DFT results

formula; symmetry; system; experiment; theory; remark; result
iodine dioxide fluoride (IO2F); Cc; -; -; PBEsol+D3(BJ); doubtful: this method may have relaxed the cell to another structure than the given one; calculated minimum direct energy gap 2.046 eV
Pb2SiS4; P21/m; -; -; DFT-HSE06; -; calculated minimum direct energy gap 2.583 eV
NaCaLaBr6; P3; -0.75% isotropic strain within the (11-20) plane; -; mBEEF; -; calculated minimum direct energy gap 3.414 eV
chalcopyrite beryllium silicon nitride; -; external pressure of 7.5 GPa; -; DSH; -; calculated minimum direct energy gap 5.734 eV
In3AlP2As2; Amm2; uniaxial strain ε = +0.5% along [001]; -; r²SCAN+D3(BJ); -; calculated minimum direct energy gap 1.061 eV
GeSi5C6; R3; -; -; DFT-r2SCAN; -; calculated minimum direct energy gap 3.036 eV
rubidium dichloroiodate (RbICl2); P63/mmc; cell parameters taken from KICl2; -; DD-RSH-CAM; -; calculated minimum direct energy gap 5.458 eV
HAlO2; R3m; -; -; DSH; -; calculated minimum direct energy gap 9.597 eV
delafossite AgAlO2; R-3m; +2.4% biaxial strain in the (10-10) plane, other dimensions held; -; B1WC; -; "calculated minimum direct energy gap 4.154 eV; total energy per atom referenced to zero strain 17.22 meV per atom; mean in-plane stress σ∥ (positive = tensile) 10.46 GPa"
chlorine azide (N3Cl); Cmc21; external pressure of 8 GPa; -; DFT-r2SCAN; -; calculated minimum direct energy gap 2.163 eV
primitive-mixed CuAu copper zinc tin sulphide; -; -3.6% isotropic strain within the (001) plane; -; DFT-HSE06; -; "calculated minimum direct energy gap 1.244 eV; total energy per atom referenced to zero strain 15.47 meV per atom; mean in-plane stress σ∥ (positive = tensile) -3.501 GPa"
SrTe3; P4/mbm; -; -; PBEsol+D3; doubtful: the cell's symmetry or starting geometry may have kept it from a lower structure; calculated minimum direct energy gap 0.967 eV
3C-carborundum; -; (111) in-plane biaxial strain of +1%, no out-of-plane cell relaxation; unstrained SiC (cubic, F-43m): smallest direct gap 6.0 eV (300 K); DFT-HSE06; -; calculated minimum direct energy gap 5.689 eV
MgWN2; P63mc; -; -; r²SCAN+SOC; -; calculated minimum direct energy gap 1.447 eV
Al3ScO6; R-3; -; -; DFT-HSE06; -; calculated minimum direct energy gap 6.281 eV
Ga3GeCN3; Pm; external pressure of 1.5 GPa; -; DFT-HSE06; -; calculated minimum direct energy gap 3.296 eV
SnGeO4; Cmmm; +3% biaxial strain in the (001) plane; -; GW (G0W0@HSE06); -; calculated minimum direct energy gap 3.294 eV
fluorite-type SrCl2; Fm-3m; -1.2% biaxial strain in the (111) plane; unstrained SrCl2 (Fm-3m): band gap 7.5 eV (Cl K and L2); DFT-r2SCAN; -; calculated minimum direct energy gap 5.991 eV
tellurium disulfide (TeS2); C2; strained +6.75% in shear between [001] and [010]; -; M05-2X; -; calculated minimum direct energy gap 4.796 eV
Sc3InGa2N6; P3m1; cell parameters taken from Sc3InAl2N6; -; TASK; -; calculated minimum direct energy gap 1.849 eV
GaAl2As3; I-4m2; external pressure of 2 GPa; -; DFT-HSE06; -; calculated minimum direct energy gap 2.204 eV
Tl2H2I3Br; Fmm2; -0.5% isotropic strain within the (001) plane; -; DFT (LDA); -; calculated minimum direct energy gap 1.177 eV
SrBe2PAs; I4mm; -; -; WC; -; calculated minimum direct energy gap 0.671 eV
2H-molybdenum(IV) telluride; P63/mmc; uniaxial strain ε = +0.5% along [11-20]; unstrained MoTe2 (P63/mmc): smallest direct gap 1.06 eV (spectroscopic ellipsometry); DFT-HSE06; -; calculated minimum direct energy gap 1.395 eV